DFT results

Mg₄ZnO₅ (I4/m); PBEsol+U; volume 9.4 Å³ per atom
kesterite Cu₂ZnSnSe₄, (001)-plane biaxial strain: -1.2%; PBE+D3(BJ); volume 23.1 Å³ per atom [measured: unstrained Cu2ZnSnSe4 (I-42m): volume = 22.93 Å³/atom (diffraction)]
PtNi₃Si₄ (Pm), (001)-plane biaxial strain: -1.6%; PBEsol; volume 12.4 Å³ per atom
SnGeSi5C5 (Cm), -1% biaxial strain in the (001) plane; r2SCAN; volume 16.5 Å³ per atom
Bi-IV (Cmce); PBE; volume 32.6 Å³ per atom [measured: Bi (R-3m): volume = 35.38 Å³/atom (diffraction)]
KBiTi₂O₆ (P4/mmm); r2SCAN; volume 11.9 Å³ per atom
La2Mn2O7 (Fd-3m); PBEsol; volume 12.0 Å³ per atom
W₂MoN₃ (P3m1), (0001)-plane biaxial strain: +2%; AM05; volume 11.8 Å³ per atom
CsLiAu2Cl6 (I-4m2), at 4.5 GPa; SevenNet-0 (machine-learned potential); volume 25.6 Å³ per atom
Ni₂STe (P6̄m2); SevenNet-l3i5 (machine-learned potential); volume 16.0 Å³ per atom
LaFe₃Pb₂ (P6/mmm), under 3 GPa pressure; PBEsol; volume 19.2 Å³ per atom
Ti₃NiSi₈ (Cmmm); revPBE; volume 15.9 Å³ per atom
SrNiOTe (Cmcm), under 6 GPa pressure; PBE; volume 20.0 Å³ per atom
Zn₄SSe₃ (Cm), Cm ordering, 46% unlike pairs; r2SCAN; volume 21.9 Å³ per atom
MnFe₂Ga (I4/mmm), (001)-plane biaxial strain: +0.75%; PBEsol; volume 11.1 Å³ per atom
CoPd₃Ge₂Si₂ (Pm); r2SCAN; volume 14.6 Å³ per atom
Sn₂GeSiTe₈ (P4̄2m); PBEsol; volume 31.2 Å³ per atom
Ga₄TeSeS₂ (P3m1); LDA; volume 23.5 Å³ per atom
MnTiO₄ (Cmmm), (100)-plane biaxial strain: +0.8%; CHGNet 0.3.0 (machine-learned potential); volume 10.4 Å³ per atom
BiCuCoSn (P3m1); r2SCAN; volume 18.7 Å³ per atom
WMoS4 (P-6m2), +1.5% biaxial strain in the (0001) plane; GFN1-xTB (tight binding) (remark: doubtful: it relaxed to a cell whose proportions differ from the given one's by over 8%); volume 17.7 Å³ per atom
VSi (Amm2), -0.5% [001] uniaxial strain; PBE; volume 13.2 Å³ per atom
Hf3Zr2S3Se7 (P3m1), +1.5% biaxial strain in the (0001) plane; MACE-MPA-0+D3(BJ) (machine-learned potential); volume 24.1 Å³ per atom
HfTiN₂ (C2/m), (001)-plane biaxial strain: +1.6%; MACE-MPA-0 (machine-learned potential); volume 11.0 Å³ per atom